Simulation summary

r2SCAN gives zinc-blende NbN (F-43m) a mean atomic volume of 13.4 Å^3/atom. Experiment gives NbN (Fm-3m) a volume of 10.47 Å³/atom (diffraction). PBE gives theta-TaN (P-6m2) a mean atomic volume of 10.9 Å^3/atom. Measurements on TaN (P-6m2) find a volume of 10.78 Å³/atom (diffraction). PBE gives BaSrHfTiO₆ (No. 129) (-1.5% (001) biaxial strain) a mean atomic volume of 13.4 Å^3/atom. PBE gives ordered Sn₀.₇₅Ge₀.₂₅O₂ (No. 121) a mean atomic volume of 11.3 Å^3/atom. PET-OMat-S+D3(BJ) (machine-learned potential) gives PbMnI₄ (No. 166) (+1% (0001) biaxial strain) a mean atomic volume of 36.9 Å^3/atom. EAM (force field) gives Co₂PtNi₂ (No. 160) (+1.2% (11-20) biaxial strain) a mean atomic volume of 11.9 Å^3/atom. WC predicts that LiAgB₂Si₂ (No. 164) has a mean atomic volume of 13.3 Å^3/atom. PBEsol gives HfSi₅N₈ (No. 82) (ε_[001] = +1.6%, uniaxial) a mean atomic volume of 10.5 Å^3/atom.